At the PBEsol level, MoCoNi in I4mm (on the lattice of FeCoNi) (remark: doubtful) shows a net magnetization of 0.11 μB per atom.
At the MACE-MPA-0+D3(BJ) (machine-learned potential) level, HfPtS2Se2 in P3m1 (+2% axial strain in the [1-100] direction) shows a strain energy of 2.907 meV atom⁻¹ and a uniaxial tensile stress (negative in compression) of 2.192 GPa.
At the rSCAN level, Zr3Si5C8 in P-4 shows a formation energy per atom of -0.14 eV/atom.
At the PBEsol level, GaAlB2N4 in Cm (-3% uniaxial strain along [001]) shows a strain energy of 11.53 meV atom⁻¹ and a uniaxial tensile stress (negative in compression) of -14.63 GPa.
According to PBE, ordered Ge0.25Si0.75O2 in C2 (-0.5% isotropic strain within the (001) plane) has a maximum distance from Ge to its first-shell neighbors of 1.756 Å and an εzz (z normal to the (001) plane) of -0.034 %.
At the PBE+U level, Hg2MnAs2O9 in I4cm shows a lattice constant a of 9.145 Å and a c lattice constant of 10.94 Å.
At the PBE level, HfGe2SiO8 in C222 (fixed HfGe2TiO8 cell) shows a calculated minimum direct band gap of 2.256 eV.
According to PET-OMat-S (machine-learned potential), MgS in P6_3mc (12 GPa) has a V/N of 19.7 A^3/atom. In experiments on MgS (Fm-3m) at ambient pressure, the volume is 17.61 Å³/atom (diffraction).